W$_3$Ta in P2/m was studied in PBEsol (remark: doubtful: it includes the strain energy of another functional's geometry), where its heat of formation equals -0.1 eV/atom.
Experiment gives HfO2 (phase not stated) a static permittivity of 25 (gate dielectric). Within PBEsol, HfO$_2$ in P4$_2$/nmc is found to have a static relative permittivity of 61.
Within HSE06@PBE, Cs6S2ICl in P-6m2 is found to have a calculated E$_{gap}$ of 2.7 eV.
PdNi3Ge4 in Pm (-2.4% uniaxial strain along [100], other dimensions held) was studied in revPBE, where its DOS within ~0.2 eV of E$_F$ equals 0.330 states/eV per atom, its strain energy equals 5.948 meV per atom and its uniaxial tensile stress (negative in compression) equals -5.234 GPa.
Within vdW-DF-cx, InZr in Pm$\bar{3}$m is found to have a DOS within ~0.2 eV of E$_F$ of 1.284 states/eV per atom and a mean Fermi speed of 3.217 10⁵ m/s.
Cd$_2$SnSeTe$_2$ in P$\bar{3}$m1 (on the lattice of SnGe2SeTe2) was studied in PBEsol, where its DOS within ~0.2 eV of E$_F$ equals 0.174 states/eV per atom.
Within r²SCAN, rock-salt ZrN (+1.2% biaxial strain in the (001) plane) is found to have a DOS within ~0.2 eV of E$_F$ of 0.332 states/eV per atom, a mean Fermi speed of 10.17 10⁵ m/s, a strain energy of 6.298 meV per atom and an average of the two in-plane principal stresses (tension taken as positive) of 6.976 GPa.
Within PBE+U, VFeCuO$_4$ in C222$_1$ is found to have a maximum local spin moment of 3.720 μ_B.
Experimentally, AlN (P63mc) has an electronic permittivity of 4.6. wurtzite AlN was studied in LDA, where its lowest optical phonon frequency at Γ (imaginary shown as negative) equals 238.9 cm-1 and its average high-frequency dielectric constant equals 4.476.
In the lab, Au (Fm-3m) shows a volume of 16.96 Å³/atom (diffraction). Within r2SCAN+D3(BJ), Au in Im-3m is found to have an average volume per atom of 18 Å^3/atom.
Within PBE, ZnPtO$_2$ in P4/nmm (remark: doubtful: it includes the strain energy of another functional's geometry) is found to have a heat of formation of -0.5 eV/atom.
Within PBE, Zr4Ni2P5 in P-3m1 is found to have an average volume per atom of 17 Å^3/atom.
TiTaSi$_4$ in Amm2 (on the lattice of ZrTiSi4) was studied in PBEsol, where its mean NN distance equals 2.540 Å and its mean distance between the tantalum site and the 10 closest atoms equals 2.747 Å.
Mn$_4$CaEuP$_4$ in P2/m was studied in PBE, where its average volume per atom equals 17 Å^3/atom.
Within MACE-MPA-0 (machine-learned potential), Mg2SSe in P4/mmm (-1.5% uniaxial strain along [110]) (remark: without LO-TO splitting) is found to have a highest Γ-point phonon frequency of 259 cm-1.
SnSi6C7 in R3m (+3% uniaxial strain along [11-20]) was studied in PBE, where its hole effective mass m$_h$* harmonically averaged over directions equals 0.609 m_0, its strain energy equals 11.86 meV per atom and its uniaxial tensile stress (negative in compression) equals 11.04 GPa.
As measured, unstrained TiZrBa2O6 (alloy, Pm-3m) has a band gap of 3.3 eV (diffuse reflectance). TiZrBa$_2$O$_6$ in Fm$\bar{3}$m (-1.5% uniaxial strain along [110], other dimensions held) was studied in AM05, where its calculated E$_{gap}$ equals 2.3 eV.
In the lab, GaP (F-43m) shows a volume of 20.24 Å³/atom (diffraction). zinc-blende GaP in F$\bar{4}$3m was studied in PBE, where its average volume per atom equals 21 Å^3/atom.
Within PBEsol, HfNbSiGe in Pmm2 (on the lattice of TiNbSiGe) is found to have a mean NN distance of 2.575 Å and a mean distance between the hafnium site and the 11 closest atoms of 2.812 Å.
Within PBE, CTiO$_4$ in I4$_1$/amd is found to have a lowest optical phonon frequency at Γ (imaginary shown as negative) of 112.8 cm-1 and an average high-frequency dielectric constant of 6.220.
Ti$_3$NbO$_8$ in C2/m (-2.4% biaxial strain in the (100) plane) was studied in PET-MAD-S 1.6 (machine-learned potential), where its strain energy equals 10.30 meV per atom and its average of the two in-plane principal stresses (tension taken as positive) equals -6.553 GPa.
Within PBEsol, ScInO$_3$ in Cm is found to have a lowest optical phonon frequency at Γ (imaginary shown as negative) of 62.43 cm-1.
Within LDA, ZnB4In in Pmmm (remark: doubtful: it includes the strain energy of another functional's geometry) is found to have a heat of formation of 0.5 eV/atom.
low cristobalite (SiO$_2$) (+1.5% shear strain between [110] and [001]) was studied in PBEsol, where its lowest optical phonon frequency at Γ (imaginary shown as negative) equals 32.37 cm-1.
Experimentally, BaZrO3 (Pm-3m) at ambient pressure has a band gap of 4.93 eV (powder, diffuse reflectance). Within HSE06, cubic BaZrO3 in Pm-3m (at 1.5 GPa) is found to have a calculated E$_{gap}$ of 4.7 eV.
Within EAM (force field), NiPtFe$_2$ in R3m is found to have an elastic constant C$_{44}$ of 42.04 GPa, a polycrystalline Poisson's ratio ν (Hill average) of 0.368, a longitudinal wave speed c$_L$ in a polycrystal of 4.089 km/s, a transverse wave speed c$_T$ in a polycrystalline solid of 1.869 km/s and a Debye characteristic temperature from elastic data of 273.3 K.
Within HSE06+D3(BJ), Al$_2$KRbBr$_8$ in Cmmm is found to have a calculated E$_{gap}$ of 3.4 eV.
Within PBE, Li$_2$Ge$_2$O$_5$ in Ccc2 is found to have an effective mass of electrons of 0.52 m_0.
SnGeO4 in Cmmm (-0.5% biaxial strain in the (001) plane) was studied in rigid-ion Morse (force field) (remark: without LO-TO splitting), where its highest Γ-point phonon frequency equals 929 cm-1.
Within r²SCAN, Mn$_9$Zn$_2$CuO$_{16}$ in C2 is found to have a magnetic moment per atom of 0.1 Bohr magnetons per atom.
Within PET-MAD-S 1.6 (machine-learned potential), Al$_4$N$_3$P in Pm is found to have a B$_0$ of 159 GPa.
Within LDA, Al$_2$BiLaO$_6$ in I$\bar{4}$2m is found to have a calculated E$_{gap}$ of 2.5 eV.